Within vdW-DF-cx, TiAl (titanium monoaluminide) (P4/nmm) is found to have an atomic volume of 16.4 Å3/atom.
Within SevenNet-l3i5 (machine-learned potential), RuTl3F6 (Fm-3m) is found to have an atomic volume of 20.4 Å3/atom.
CuZnO2 (P3m1) (at 10 GPa) was studied in PBEsol, where its atomic volume equals 10.8 Å3/atom.
Within PBE, rutile GeO2 (P42/mnm) is found to have an atomic volume of 9.8 Å3/atom. Measurements on GeO2 (P42/mnm) find a volume of 9.26 Å³/atom (diffraction).